Crystal	Symmetry	measured	Method	Volume [Å³/atom]
GaNbO4	No. 88	GaNbO4 (C2): volume 12.59 Å³/atom (diffraction)	r²SCAN	10.0
Nb2O5Sr	No. 4	-	r²SCAN	13.4